triple perovskite NaBa3Ir2O9 (P63/mmc): theory against experiment

Volume: calculated: r2SCAN 14.46 Å³/atom | lab: 14.50 Å³/atom (diffraction)